Formula, Space group, Case, Functional, Remark, Result, experimental value
HfTaAlC, P-6m2, -, r2SCAN meta-GGA, -, e-ph resistivity at 300 K (I ∥ ab) 25.38 uOhm cm; e-ph resistivity at 300 K (I ∥ c) 39.66 uOhm cm; electron-phonon coupling strength λ 0.336; conduction-electron mean free path at 300 K 7.798 nm, -
ScAl4N5, I-4m2, -, DFT (PBEsol), without LO-TO splitting, highest-frequency Γ mode without LO–TO splitting 812 1/cm, -
CaRe2O8, P-3m1, fixed CaMn2O8 cell, DD-RSH-CAM, -, computed bandgap 7.58 eV, -
Li2PbGeSe4, I-42m, -, r2SCAN meta-GGA, -, formation energy from the elements -0.85 eV/atom, -
CaMgBiCl, R-3m, -, HISS+SOC, -, computed bandgap 1.52 eV, -
SrMg6Al2, P4/mmm, -, HSE06 hybrid DFT, -, electronic DOS in a window of about ±0.2 eV centered on the Fermi energy 0.311 states/eV per atom, -
Bi2H2ClI3, P3m1, -, r²SCAN+D3(BJ), -, m_e* 0.38 m₀, -
CaMgGa2Al, I-4m2, -, r2SCAN meta-GGA, -, e-ph resistivity at 300 K (I ∥ ab) 9.479 uOhm cm; e-ph resistivity at 300 K (I ∥ c) 20.50 uOhm cm; electron-phonon coupling strength λ 0.225; conduction-electron mean free path at 300 K 19.07 nm, -
InAl4N5, I-4m2, -, r²SCAN+D3(BJ), -, formation energy from the elements -1.30 eV/atom, -
Ca2Pt5AuAl4, Cmmm, -, r2SCAN meta-GGA, -, average distance from Au to its 8 nearest neighbors 2.707 angstrom, -
delafossite CuAlO2, R-3m, -2% uniaxial strain along [0001], DFT-LDA, -, computed minimum vertical band gap 2.572 eV, -
LaMn2GeSi, I4mm, -, HSE06 hybrid DFT, doubtful, formation energy from the elements -0.60 eV/atom, -
YLu3Zn2In2, I4mm, -, rev-vdW-DF2, doubtful: it includes the strain energy of another functional's geometry, formation energy from the elements -0.41 eV/atom, -
wurtzite BeO, P6_3mc, -, MS2, -, cell volume per atom 6.8 Å³/atom, volume 6.90 Å³/atom (diffraction)
PbSi4O9, C2, -, r2SCAN meta-GGA, -, cell volume per atom 11.1 Å³/atom, -
Sn4AsI5, C2/m, -, rev-vdW-DF2, -, m_e* 0.15 m₀, -
SrAgPO4, Cmcm, -, WC, -, cell volume per atom 13.8 Å³/atom, -
Ru5Ge, P-3m1, -, r2SCAN meta-GGA, -, formation energy from the elements 0.25 eV/atom, -
Sc4Rh4Te3S, P-43m, -, r²SCAN+D3(BJ)-ATM, -, hole eff. mass (directional harmonic avg.) 0.191 m₀; mixing enthalpy with respect to F-43m ScRhTe and F-43m ScRhS 34.98 meV per atom, -
HfPdSn, Cmcm, -, PET-OMAD-S (machine-learned potential), -, formation energy from the elements -0.65 eV/atom, -
ZrTiGe, I4/mmm, -, PET-OMat-S (machine-learned potential), -, formation energy from the elements -0.74 eV/atom, -
CaAl2C2, P-3m1, at 4 gigapascals, r2SCAN meta-GGA, -, minimum optical phonon frequency ω_min at the Γ point (imaginary modes negative) 213.2 1/cm; average κ_L at 300 K 35.49 W/mK; phonon thermal conductivity perpendicular to the c-axis at 300 K 41.24 W/mK; κ_L along the c axis at 300 K 23.97 W/mK; directionally averaged lattice thermal conductivity at 300 K without isotope scattering 36.62 W/mK, -
GaInNAs, Pmn2_1, (001) plane strained biaxially by -1%, HSE06 hybrid DFT, -, electronic DOS in a window of about ±0.2 eV centered on the Fermi energy 0.011 states/eV per atom; energy relative to the unstrained structure 1.599 meV per atom; direction-averaged in-plane stress σ_ip (positive for tension) -1.386 GPa, -
BeZn2S3, Imm2, -, BLYP+U, -, minimum optical phonon frequency ω_min at the Γ point (imaginary modes negative) 93.92 1/cm; direction-averaged optical dielectric constant 5.566; long-wavelength index of refraction (isotropic average) 2.359, -
NbCo5, P-62m, fixed MnCo5 cell, DFT (PBEsol), -, minimum optical phonon frequency ω_min at the Γ point (imaginary modes negative) 186.6 1/cm, -
NbMoGe2, Imm2, -, r2SCAN meta-GGA, -, "electronic DOS in a window of about ±0.2 eV centered on the Fermi energy 0.622 states/eV per atom; average Fermi velocity 3.062 10⁵ m/s; isotropically averaged Drude plasma energy 3.377 eV; product of resistivity and electron mean free path, averaged over directions 16.15 10⁻¹⁶ Ω m²", -
In2SnS, I-42d, -, PET-OMAD-S+D3(BJ) (machine-learned potential), -, cell volume per atom 29.5 Å³/atom, -
rock-salt MgSe, -, [110]–[001] shear strain: +1.8%, PET-OMAD-S (machine-learned potential), -, minimum optical phonon frequency ω_min at the Γ point (imaginary modes negative) 187.4 1/cm; average κ_L at 300 K 9.960 W/mK; directionally averaged lattice thermal conductivity at 300 K without isotope scattering 10.22 W/mK, -
CsScSe2, R-3m, -, PET-OMAD-S (machine-learned potential), -, cell volume per atom 28.0 Å³/atom, -
Rh3Zn5, Cmmm, -, DFT (PBEsol), -, bulk modulus K 174 GPa, -
Ti2SbP, P6_3/mmc, -, SCAN+rVV10, -, cell volume per atom 17.7 Å³/atom, -
Ir10CoNi, I4/mmm, -, optPBE-vdW, -, electronic DOS in a window of about ±0.4 eV centered on the Fermi energy 1.182 states/eV per atom; spin polarisation in the vicinity of the Fermi level -9.05 %; maximum site-projected spin moment 1.413 Bohr magnetons; mixing enthalpy with respect to P4/mmm Ir5Ni and P4/mmm Ir5Co 5.800 meV per atom, -